Calculated properties

rhombohedral U2S3OCl4 (space group No. 160) by rVV10 → directional harmonic mean hole mass ⟨1/mh*⟩⁻¹ 3.031 mₑ, highest Γ-point phonon frequency of the simulation cell 884.7 1/cm
LiNbFeSn (space group F-43m), (110) surface, 4.3 Å film by SevenNet-l3i5+D3(BJ) (machine-learned potential) → surface formation energy 1.6 J/m^2
tetragonal MnPd14Ga (space group No. 123), Zn atom occupying a Pd lattice site (site 2 of 5), 1 in 28 by DFT (PBEsol) → lattice constant a 5.485 angstrom, cell parameter along the c axis 7.656 angstrom, mean dopant-site bond length (CN = 12) 2.728 angstrom, relative variation of the volume per atom -0.285 %
Ba4Sb3 (space group I-43d), neutral Ba vacancy, 28-atom cell by DFT (PBEsol) → DOS within ~0.4 eV of EF 0.952 states/eV per atom
MgCdRh8Zn4Ge2 (space group I4/mmm) by DFT (PBEsol) → DOS within ~0.4 eV of EF 0.350 states/eV per atom, G_Hill 85.37 GPa, VRH Young's modulus 222.8 GPa, highest Γ-point phonon frequency of the simulation cell 321.1 1/cm, mixing energy relative to MgRh4Zn2Ge and CdRh4Zn2Ge in the P4/mmm structure 1.533 meV atom⁻¹, ν (Hill average) 0.305
monoclinic Ti3NbGe5Si3 (space group No. 3), neutral Si vacancy (next to 5 Ge, 1 Nb, 4 Si and 4 Ti), 36-atom cell by DFT (PBEsol) → DOS within ~0.4 eV of EF 0.417 states/eV per atom
rhombohedral W2Mo2Si6GeC9 (space group No. 160), middle pair by DFT (PBEsol) → DOS within ~0.4 eV of EF 0.356 states/eV per atom
SiO2 (space group P212121), Pt substituting for Si (site 1 of 2), 6.25% Pt by r2SCAN meta-GGA → mean dopant-site bond length (CN = 4) 1.896 angstrom, relative variation of the volume per atom 0.695 %
monoclinic Ca2Mg3Au2Ga (space group No. 8) by r2SCAN meta-GGA → mean atomic volume 23 Å3/atom
cubic Nb15Rh (space group No. 221), Zr atom occupying a Nb lattice site (site 4 of 4), 1 in 30 by r2SCAN meta-GGA → DOS within ~0.4 eV of EF 1.145 states/eV per atom
orthorhombic SnTeS4 (space group No. 31), two-dimensional (2D) nanosheet, 2 layers by TPSS → directional harmonic mean hole mass ⟨1/mh*⟩⁻¹ 0.549 mₑ
BaEu2Cu6Al3 (space group C2/m) by HSE06 hybrid DFT → mean atomic volume 22 Å3/atom
beta-CuCNS (space group R3m), Al substituting for Cu, 1 in 8 by SCAN+rVV10 (remark: doubtful: it includes the strain energy of another functional's geometry) → substitutional energy 1.6 eV
orthorhombic W3MoN4 (space group No. 31) by r2SCAN meta-GGA → DOS within ~0.4 eV of EF 0.519 states/eV per atom
monoclinic Ti4Mo2Si5 (space group No. 15), Ga atom occupying a Si lattice site (next to 4 Mo, 2 Si and 4 Ti), 1 in 20 by DFT (PBEsol) → substitutional energy 0.8 eV
orthorhombic LaPt2Ga (space group No. 62), Pd atom occupying a Pt lattice site (5-fold site), 1 in 16 by HSE06 hybrid DFT → substitutional energy 0.3 eV
hexagonal TaSnSe2 (space group No. 194) by r2SCAN meta-GGA → lattice constant a 3.433 angstrom, cell parameter along the c axis 18.47 angstrom; vs measured: a = 3.42, c = 18.38 Å (powder X-ray diffraction)
hexagonal MgZr3C2 (space group No. 194), neutral native C interstitial, 36-atom cell, from the pure elements by r2SCAN meta-GGA → energy of formation 0.1 eV
cubic erbium monosulfide (space group No. 225), (001) face, 10.9 Å film by DFT (PBEsol) (remark: not the ground state; doubtful: the cells may be in different spin or electronic states, so their differences needn't come from the stated change) → DOS within ~0.2 eV of EF 3.381 states/eV per atom
orthorhombic Mg3Cd4ZnO8 (space group No. 25), F atom occupying an O lattice site (next to 5 Cd and 1 Zn), 12.5% F by HSE06 hybrid DFT → calculated HOMO-LUMO energy gap ΔEHL 0.000 eV
Ge3C4 (space group Cm), Ga substituting for Ge (site 4 of 6), 1 in 18 by HSE12s → DOS within ~0.4 eV of EF 0.132 states/eV per atom
monoclinic V2IrCoGe2 (space group No. 6), W atom occupying a vanadium lattice site (site 2 of 8), 1 in 16 by r2SCAN meta-GGA → lattice constant a 6.940 angstrom, b-axis length 3.985 angstrom, cell parameter along the c axis 13.24 angstrom, mean dopant-site bond length (CN = 10) 2.724 angstrom, relative variation of the volume per atom 0.461 %
monoclinic Cs2RbKCd4P4 (space group No. 12) by MS-PBEl (remark: doubtful: it includes the strain energy of another functional's geometry) → mixing energy relative to CsKCd2P2 and CsRbCd2P2 in the P-3m1 structure 1.736 meV atom⁻¹
Pt5Ni4, (001) thin film, about 8 Å thick ({210} on the underlying cubic axes), with Ir for the outermost Ni by PBEsol+DMFT → calculated electronic band gap 0.0 eV